Fr$_4$Au$_4$Se$_3$S (space group Imm2) by DD-RSH-CAM+SOC -> calculated band gap E$_g$ 3.23 eV
CdZnAl$_4$O$_8$ (space group R3m) by TASK -> calculated band gap E$_g$ 4.32 eV
SrSnSeTe (space group Pmm2) by LAK -> calculated band gap E$_g$ 0.61 eV
MnCo2Al (space group Fm-3m), -0.8% biaxial strain in the (001) plane by HSE06 -> calculated band gap E$_g$ 0.00 eV
Al$_5$N$_2$As$_3$ (space group I$\bar{4}$m2) by PBEsol -> calculated band gap E$_g$ 1.15 eV
orthorhombic AgCNS (space group Pnnm), -3% biaxial strain in the (001) plane, other dimensions held by HSE06 -> calculated band gap E$_g$ 3.54 eV; vs lab value: AgCNS (C2/c): band gap = 3.4 eV (powder, nanostructure, diffuse reflectance)
NiSiS3 (space group C2/m) by LDA -> calculated band gap E$_g$ 0.47 eV
CdTiTeO$_6$ (space group P312), lattice parameters set to MgTiTeO$_6$ values by HSE06 -> calculated band gap E$_g$ 3.74 eV